DFT results

Compound, Space group, Case, Theory, Result, lab value
Ba3Al2N4, Pnna, -, HSE06 hybrid DFT, calculated direct gap Eg^dir 2.69 eV; calculated band gap including spin-orbit coupling 2.60 eV, -
CoNiSi4, Fd-3m, -, r2SCAN meta-GGA, density 5.05 g cm⁻³; decomposition energy (negative if stable) -10 meV atom⁻¹; atomization energy per atom 5.09 eV per atom; DOS at the Fermi level 0.18 per eV per atom, -
Cu11Mn13O32, C2/m, -, r2SCAN+U, G 55 GPa; Young's modulus 148 GPa, -
(110)-oriented Y2MgGe2 surface, P4/mbm, -, r2SCAN meta-GGA, workfunction 3.39 eV, -
(0001)-oriented Mn5Si3-type Zr5Si3 surface, -, -, r2SCAN meta-GGA, workfunction 3.24 eV, -
OsGa3, P4_2/mnm, nonmagnetic calculation, r2SCAN meta-GGA, E_form -0.29 eV per atom, "OsGa3 (P42/mnm): formation enthalpy = -110 kJ/mol (298 K, direct synthesis calorimetry)"
(110)-oriented SrLa4Pt4 surface, I4/m, -, RPBE, adsorption energy of atomic carbon at the GGA-RPBE level 3.37 eV; CH3 adsorption energy (RPBE) 0.58 eV; RPBE adsorption energy difference ΔE_C − ΔE_CH3 2.79 eV, -
Ba2LaRuO6, C2/m, (111) surface, r2SCAN meta-GGA, specific surface energy 0.96 J/m², -